Computed values

BaPb2F6 (space group Immm, #71), at 2.5 GPa / r2SCAN / a 4.217 Å / b 5.946 Å / c-axis length 12.58 Å / crystallographic density Dx 7.009 g/cm³ / nearest-neighbor distance averaged over all atoms 2.542 Å / d_min(Pb–first shell) 2.526 Å
ordered SnSe0.25Te0.75 (space group R-3m, #166) / PBEsol / a 4.390 Å / c-axis length 42.87 Å / crystallographic density Dx 6.521 g/cm³ / nearest-neighbor distance averaged over all atoms 3.084 Å
NiAs-type MgSe (space group P63/mmc) / r2SCAN / a 3.841 Å / c-axis length 6.404 Å / crystallographic density Dx 4.192 g/cm³ / nearest-neighbor distance averaged over all atoms 2.735 Å / d_min(Mg–any atom) 2.735 Å [expt.: MgSe (cubic): density = 4.2 g/cm³]
Sr2TaNO3 (space group Cmcm), -1.2% biaxial strain in the (010) plane / r2SCAN / a 12.35 Å / b 5.831 Å / c-axis length 5.650 Å / crystallographic density Dx 6.826 g/cm³ / nearest-neighbor distance averaged over all atoms 2.125 Å / d_min(Sr–first shell) 2.418 Å
Ga2Al2BN5 (space group Imm2) / HSE06 / a 2.994 Å / b 2.998 Å / c-axis length 21.75 Å / crystallographic density Dx 4.665 g/cm³ / nearest-neighbor distance averaged over all atoms 1.827 Å
SrMg2InSn (space group I4mm, #107) / r2SCAN / a 4.708 Å / c-axis length 12.60 Å / crystallographic density Dx 4.395 g/cm³ / nearest-neighbor distance averaged over all atoms 3.023 Å
WCoNiSi3 (space group Pmm2, #25) / r2SCAN / a 3.822 Å / b 3.833 Å / c-axis length 5.559 Å / crystallographic density Dx 7.865 g/cm³ / nearest-neighbor distance averaged over all atoms 2.343 Å / mean Co–neighbor distance (8 nearest neighbors) 2.353 Å
Pt5Sn (space group C2/m, #12) / r2SCAN / a 4.879 Å / b 8.599 Å / c-axis length 4.823 Å / crystallographic density Dx 18.96 g/cm³ / nearest-neighbor distance averaged over all atoms 2.802 Å / mean Sn–neighbor distance (12 nearest neighbors) 2.829 Å
ordered TiIn0.5Al0.5 (space group P4/mmm, #123) / r2SCAN / a 2.895 Å / c-axis length 8.343 Å / crystallographic density Dx 5.639 g/cm³ / nearest-neighbor distance averaged over all atoms 2.827 Å
SnPb3F4Br4 (space group Cm, #8) / rVV10 / a 12.24 Å / b 9.013 Å / c-axis length 6.606 Å / crystallographic density Dx 5.849 g/cm³ / nearest-neighbor distance averaged over all atoms 2.587 Å / conventional-cell β 117.7 deg
In2ZnSnN4 (space group Pm, #6) / r2SCAN / a 5.610 Å / b 3.463 Å / c-axis length 6.009 Å / crystallographic density Dx 6.682 g/cm³ / nearest-neighbor distance averaged over all atoms 2.070 Å / conventional-cell β 90.08 deg
BeMgCd2Te4 (space group P-42m), +1.6% biaxial strain in the (001) plane / r2SCAN / a 6.424 Å / c-axis length 6.145 Å / crystallographic density Dx 5.032 g/cm³ / nearest-neighbor distance averaged over all atoms 2.629 Å / d_min(Te–first shell) 2.508 Å / largest Te–ligand distance in the first coordination shell 2.839 Å
Rb3AuI2 (space group I4/mmm, #139) / HSE06 / a 5.214 Å / c-axis length 22.07 Å / crystallographic density Dx 3.914 g/cm³ / nearest-neighbor distance averaged over all atoms 3.647 Å
chalcopyrite-type CuPN2, -1.6% biaxial strain in the (110) plane / r2SCAN / a 4.455 Å / c-axis length 7.569 Å / crystallographic density Dx 5.419 g/cm³ / nearest-neighbor distance averaged over all atoms 1.743 Å / d_min(P–first shell) 1.638 Å / largest P–ligand distance in the first coordination shell 1.642 Å [expt.: unstrained CuPN2 (I-42d): a = 4.503, c = 7.616 Å (powder X-ray diffraction)]
Pt3TeSSe4 (space group P3m1, #156), -1% biaxial strain in the (0001) plane / r2SCAN+D3(BJ) / a 3.716 Å / c-axis length 15.96 Å / crystallographic density Dx 9.227 g/cm³ / nearest-neighbor distance averaged over all atoms 2.510 Å / d_min(S–first shell) 2.461 Å / largest S–ligand distance in the first coordination shell 2.461 Å
Si5Ge3 (space group P1) / PBEsol / a 5.810 Å / b 5.810 Å / c-axis length 5.811 Å / crystallographic density Dx 3.933 g/cm³ / nearest-neighbor distance averaged over all atoms 2.371 Å